DFT results

NaInBr4 in P3m1 (-1.5% uniaxial strain along [11-20]) was studied in PBE+D3(BJ) (remark: without LO-TO splitting), where its highest zone-center phonon frequency equals 182 cm⁻¹.
Experiment gives ZrSi (Cmcm) a volume of 17.49 Å³/atom (diffraction). ZrSi (zirconium monosilicide) in Pm$\bar{3}$m was studied in rSCAN, where its volume equals 18 Å³ per atom.
Within DFT-PBE, a sheet of WTiTe4 is found to have a formation energy of -0.3 eV per atom.
Within DFT-PBEsol, defect chalcopyrite HgGa2Se4 in I-4 is found to have a volume of 25 Å³ per atom.
Within rev-vdW-DF2, Sc$_2$Ge$_2$S$_5$ in P$\bar{3}$m1 is found to have a hole mass (harmonic mean over directions) of 0.554 m_e.
Within DFT (LDA), Zr2NbCN2 in Cm (Cm order with 56% unlike pairs) (remark: doubtful: it includes the strain energy of another functional's geometry) is found to have a formation energy of -1.4 eV per atom.
RbSrLaWO$_6$ in F$\bar{4}$3m was studied in SCAN (remark: doubtful: it includes the strain energy of another functional's geometry), where its formation energy equals -2.9 eV per atom.
Sc$_3$TaO$_7$ in C222$_1$ was studied in DFT (r2SCAN) (remark: doubtful: it includes the strain energy of another functional's geometry), where its formation energy equals -3.6 eV per atom.